{"formula": "Ge1 Se6 Ti1 Zr1", "sg": "R3", "xc": "r²SCAN", "density of states within about 0.2 eV of the Fermi level [states/eV per atom]": 0.247}
{"formula": "B1 ZrN", "case": "-1.5% biaxial strain in the (111) plane", "xc": "r²SCAN", "density of states within about 0.2 eV of the Fermi level [states/eV per atom]": 0.315, "mean Fermi velocity [10⁵ m/s]": 10.39, "Drude plasma energy (mean over directions) [eV]": 8.832, "Drude plasma energy (in the basal plane) [eV]": 8.844, "Drude plasma energy (along c) [eV]": 8.810, "resistivity times mean free path, ρλ (mean over directions) [10⁻¹⁶ Ω m²]": 6.865, "expt.": "ZrN (Fm-3m): plasma energy = 7.35 eV (film, 295 K, Drude-Lorentz fit to published optical spectra), plasma energy = 8.08 eV (film, Drude-Lorentz fit to a published dielectric function)"}
{"formula": "Cu2 Ti3 Zn1", "sg": "P4/mmm", "case": "on the lattice of Sc3Cu2Zn", "xc": "r2SCAN+SOC", "density of states within about 0.2 eV of the Fermi level [states/eV per atom]": 0.726, "largest spin moment on one atom [μB]": 0.763, "largest orbital moment on one atom, in size [μB]": 0.009}
{"formula": "Nb1 Rh1", "sg": "P4/mmm", "case": "+0.8% biaxial strain in the (100) plane", "xc": "r²SCAN", "density of states within about 0.2 eV of the Fermi level [states/eV per atom]": 0.800, "mean Fermi velocity [10⁵ m/s]": 6.259, "energy relative to the unstrained cell [meV/atom]": 2.635, "mean in-plane stress, positive in tension [GPa]": 3.404}
{"formula": "Au2 Sb1 Te1", "sg": "Amm2", "xc": "LDA+SOC", "density of states within about 0.2 eV of the Fermi level [states/eV per atom]": 0.468, "mean Fermi velocity [10⁵ m/s]": 6.824}
{"formula": "Al1 Pt3", "sg": "Pm-3m", "case": "-1.5% uniaxial strain along [111]", "xc": "LDA (VWN)+SOC", "density of states within about 0.2 eV of the Fermi level [states/eV per atom]": 0.641, "mean Fermi velocity [10⁵ m/s]": 3.552}
{"formula": "Mg2 Zn1 Zr2", "sg": "I4/mmm", "xc": "N12", "density of states within about 0.2 eV of the Fermi level [states/eV per atom]": 0.665}
{"formula": "CrB-type CaSi", "sg": "Cmcm", "case": "-2% uniaxial strain along [100]", "xc": "PBEsol+D3", "density of states within about 0.2 eV of the Fermi level [states/eV per atom]": 0.481, "mean Fermi velocity [10⁵ m/s]": 3.851, "energy relative to the unstrained cell [meV/atom]": 2.699, "uniaxial stress, positive in tension [GPa]": -1.800}
{"formula": "Hf2TiSe3Te3", "sg": "P3m1", "case": "at 1 GPa", "xc": "TM", "density of states within about 0.2 eV of the Fermi level [states/eV per atom]": 0.275}
{"formula": "Cu3Au-type Pt3In", "case": "+1.6% biaxial strain in the (111) plane, other dimensions held", "xc": "LDA", "density of states within about 0.2 eV of the Fermi level [states/eV per atom]": 0.754, "mean Fermi velocity [10⁵ m/s]": 3.958, "energy relative to the unstrained cell [meV/atom]": 12.50, "mean in-plane stress, positive in tension [GPa]": 7.872}
{"formula": "Ag1 Cu2 Pd1", "sg": "P4/mmm", "case": "on the lattice of PdCu2In", "xc": "HSE06", "remark": "doubtful", "density of states within about 0.2 eV of the Fermi level [states/eV per atom]": 0.240}
{"formula": "ordered YP0.75Sb0.25", "sg": "Cmmm", "case": "on the lattice of Y4As3Sb", "xc": "HSE06", "density of states within about 0.2 eV of the Fermi level [states/eV per atom]": 0.055}